Calculated properties

formula & space group & system & theory & remark & result & observed \\
\hline
I$_{6}$MgV$_{2}$ & C2/m & - & PET-OMat-S+D3(BJ) (machine-learned potential) & - & shear modulus (Hill average) 12.52 GPa; Young's modulus (Hill average) 31.73 GPa; Poisson's ratio (Hill average) 0.267 & - \\
In$_{2}$LuN$_{4}$Sc & I4/mmm & at 8 GPa & PBEsol & - & volume 11.9 Å³ per atom & - \\
Cs2ZnI3Cl & Immm & - & r2SCAN+D4 & - & hole mass (harmonic mean over directions) 4.172 m_e & - \\
Cu$_{2}$MgSi$_{2}$Sr & P$\bar{3}$m1 & - & HSE06 & - & elastic constant C33 107.2 GPa; elastic constant C44 39.37 GPa; Poisson's ratio (Hill average) 0.221; longitudinal speed of sound in a polycrystal 5.547 km/s; transverse speed of sound in a polycrystal 3.319 km/s; elastic Debye temperature 413.4 K & - \\
SnZn3Te4 & P-43m & - & BLYP & - & volume 36.2 Å³ per atom & - \\
Sc$_{2}$Se$_{2}$Te & Immm & - & r²SCAN & - & static dielectric constant 20.8 & - \\
LiCuGa2Se4 & I-4 & +1.5% uniaxial strain along [110] & r²SCAN & - & volume 22.6 Å³ per atom & - \\
Co$_{2}$CuTi$_{3}$ & P4/mmm & +3% biaxial strain in the (001) plane & PET-OMat-S (machine-learned potential) & - & volume 13.9 Å³ per atom & - \\
Ag$_{4}$Pd$_{4}$Pt & I4/mmm & - & MACE-MPA-0 (machine-learned potential) & - & elastic Debye temperature 250.2 K & - \\
Co$_{6}$GaGe$_{4}$Zn & P6/mmm & - & r²SCAN & - & density of states within about 0.4 eV of the Fermi level 0.636 states/eV per atom; spin polarisation near the Fermi level -48.50 %; largest spin moment on one atom 0.818 μB & - \\
alpha-BiO$_{5}$PbV & - & -1.5% uniaxial strain along [001], other dimensions held & optB86b-vdW & - & calculated smallest direct gap 2.842 eV & - \\
Y2ScGaN4 & R3m & on the lattice of Y2ScInN4 & r²SCAN & - & mean distance to the nearest neighbour 2.351 Å; mean distance from the Ga site to its 6 nearest neighbours 2.290 Å & - \\
Co$_{2}$LaPb$_{2}$Zr & P$\bar{3}$m1 & - & MACE-MPA-0 (machine-learned potential) & - & elastic constant C44 54.04 GPa; Poisson's ratio (Hill average) 0.273; longitudinal speed of sound in a polycrystal 4.027 km/s; transverse speed of sound in a polycrystal 2.249 km/s; elastic Debye temperature 263.8 K & - \\
O$_{8}$PbSiSn$_{2}$ & Cmmm & - & PBEsol & - & shear modulus (Hill average) 90.33 GPa; Young's modulus (Hill average) 234.4 GPa; Poisson's ratio (Hill average) 0.298; longitudinal speed of sound in a polycrystal 6.556 km/s; transverse speed of sound in a polycrystal 3.519 km/s & - \\
HfSiO4 & P-421m & - & PET-OMAD-S (machine-learned potential) & - & mean lattice thermal conductivity at 300 K 4.748 W/(m K); lattice thermal conductivity across the c axis at 300 K 5.140 W/(m K); lattice thermal conductivity along the c axis at 300 K 3.964 W/(m K); mean lattice thermal conductivity at 300 K with a single isotope of each element 4.759 W/(m K) & HfSiO4 (I41/amd): thermal conductivity 11 W/(m K) (polycrystal, 295 K) \\
BeCd2HgTe4 & I-42m & - & r²SCAN & - & volume 31.6 Å³ per atom & - \\
Al$_{2}$InP$_{3}$ & Immm & - & GFN1-xTB (tight binding) & - & lowest optical phonon at the zone centre (negative if imaginary) 93.09 cm⁻¹ & - \\
CGa$_{2}$Mo$_{2}$ & P6$_{3}$/mmc & - & r²SCAN & - & resistivity from phonons at 300 K (in the basal plane) 19.65 μΩ cm; resistivity from phonons at 300 K (along c) 172.8 μΩ cm; electron-phonon coupling constant λ 0.308; electrons' mean free path at 300 K 6.341 nm & resistivity 52.5 μΩ cm (polycrystal, 295 K) \\
HgZn4STe4 & R3m & +1% uniaxial strain along [1-100] & PBEsol & - & lowest optical phonon at the zone centre (negative if imaginary) 19.53 cm⁻¹ & - \\
As$_{3}$Ba$_{3}$In$_{2}$P & C2 & - & HSE06 & - & volume 31.9 Å³ per atom & - \\
HfS$_{4}$Sn & C2/m & - & HSE06+D3(BJ) & - & formation energy -1.19 eV per atom & - \\
As$_{4}$BeGe$_{2}$Zn & I$\bar{4}$ & +0.5% uniaxial strain along [110] & r²SCAN & - & volume 21.2 Å³ per atom & - \\
wurtzite ZnTe & P63mc & +3.38% shear strain between [0001] and [1-100] & GW (G0W0@r2SCAN) & - & calculated smallest direct gap 2.477 eV & ZnTe (P63mc): band gap 2.3 eV (nanostructure, micro-photoluminescence of single nanowires at room temperature) \\
Ba$_{2}$F$_{2}$OSe$_{2}$V$_{2}$ & I4/mmm & - & GAM & not the ground state; doubtful & density of states within about 0.2 eV of the Fermi level 0.506 states/eV per atom & - \\
AuRbS$_{2}$ & Pmmm & on the lattice of KAuS2 & PBEsol & doubtful & mean electronic relative permittivity 6.392; long-wavelength refractive index (mean over directions) 2.528 & - \\
BeMgSe$_{4}$Zn$_{2}$ & R3m & - & LMBJ & - & calculated smallest direct gap 3.169 eV & - \\
Al$_{3}$In$_{3}$P$_{2}$Sb$_{4}$ & P3m1 & at 3 GPa & r²SCAN & without LO-TO splitting & highest zone-center phonon 439 cm⁻¹ & - \\
CoNi$_{5}$ & P$\bar{6}$m2 & - & PBEsol & - & bulk modulus 231 GPa & - \\
RbLiCdF$_{6}$ & P312, no. 149 & - & PET-MAD-S 1.6 (machine-learned potential) & - & bulk modulus 25 GPa & - \\
Zr4RuRh & P4/mmm & - & PET-OMAD-S (machine-learned potential) & - & volume 18.5 Å³ per atom & - \\
NSnYZn$_{2}$ & P4/mmm & - & PET-OMat-S (machine-learned potential) & - & volume 18.0 Å³ per atom & - \\
Au$_{2}$GeHgS$_{2}$Te$_{2}$ & C2 & - & PBEsol & - & mean distance from the Au site to its 4 nearest neighbours 2.785 Å & - \\